First-principles data

With the RPA on formation and cohesion (on PBEsol's orbitals), we obtain for monoclinic AlNbO4 an E_f (RPA) of -2.98 eV per atom.
With r2SCAN+rVV10, we obtain for trigonal Nb3SBr7 [P3m1, #156] a density of 5.22 g/cm³, a formation energy ΔE_cp relative to the most competing phases of -52 meV/atom and a cohesive energy of the solid of 4.27 eV per atom.
Calculations on CsNaS [P4/nmm] with DD-r2SCANH with spin-orbit coupling yield a computed bandgap of 4.69 eV.
Calculations on cubic RbEuNb2O6 [Fm-3m, #225] with r2SCAN yield a bulk modulus B of 195 GPa.
Calculations on rhombohedral LuAuO2 [R-3m, #166] with PBE yield a net magnetization of 0.00 μB/atom.
With r2SCAN, we obtain for tetragonal Ca3BN3 [P4/mmm, #123] a mean atomic volume of 14.6 A^3/atom. In the lab, Ca3BN3 (P4/mmm) shows a volume of 14.78 Å³/atom (diffraction).
With PBE, we obtain for hexagonal VAu2 [P6/mmm, #191] a density of 14.86 g/cm³, a formation energy ΔE_cp relative to the most competing phases of 152 meV/atom and a cohesive energy of the solid of 3.72 eV per atom.
With r2SCAN+U, we obtain for ZnNi3Mn5F18 [P321] a net magnetization of 0.70 μB/atom.
With r2SCAN, we obtain for monoclinic Fe(OH)2F [Cm, #8] a formation energy per atom of -1.54 eV per atom.
Calculations on hexagonal CsAgO [P-6m2, #187] with r2SCAN yield a net magnetization of 0.00 μB/atom.
Calculations on KCo2F6 [P21/m] with r2SCAN+U yield a maximum atomic magnetic moment μ_max of 3.06 μB, a net magnetization of 0.09 T and an E(lowest non-FM order) − E(FM) of -105 meV per magnetic atom.
With PBE, we obtain for trigonal Mg4Ti4B6O5 [P-3m1, #164] a density of 4.11 g/cm³, a formation energy ΔE_cp relative to the most competing phases of 39 meV/atom, a cohesive energy of the solid of 6.08 eV per atom and a density of states at the Fermi level of 0.11 per eV per atom.
With r2SCAN+U+rVV10, we obtain for orthorhombic FeMoO4Br [Imm2, #44] a maximum atomic magnetic moment μ_max of 3.86 μB, a net magnetization of 0.00 T and an E(lowest non-FM order) − E(FM) of -14 meV per magnetic atom.
With r2SCAN, we obtain for trigonal Zn2Sn2AsP3 [P3m1, #156] a net magnetization of 0.00 μB/atom.
Calculations on monoclinic VO(AsO4) [Cc, #9] (element: Li) with r2SCAN+U yield an average Li intercalation voltage of 3.73 V and a theoretical specific capacity for lithium insertion of 126 mAh/g.
With r2SCAN, we obtain for IrF5 [C2221] a density of 5.63 g/cm³, a formation energy ΔE_cp relative to the most competing phases of 3 meV/atom and a cohesive energy of the solid of 3.53 eV per atom.